First-principles data

Calculations on an indium-for-niobium substitution in LiNbO<sub>2</sub> (lithium niobite) (#194) (site fraction 1/8) with PBEsol yield a theoretical largest eigenvalue gap in the neighborhood of the Fermi level of 1.205 eV and a theoretical occupied-unoccupied gap of 0.000 eV.
With r²SCAN, we obtain for Ba substituting for Sr in SrSnO3 (Imma) (25% Ba) a theoretical largest eigenvalue gap in the neighborhood of the Fermi level of 2.284 eV and a theoretical occupied-unoccupied gap of 2.284 eV. Experimentally, undoped SrSnO3 (Pnma) has a band gap of 3.9 eV (powder, 295 K, UV-Vis-NIR reflectance).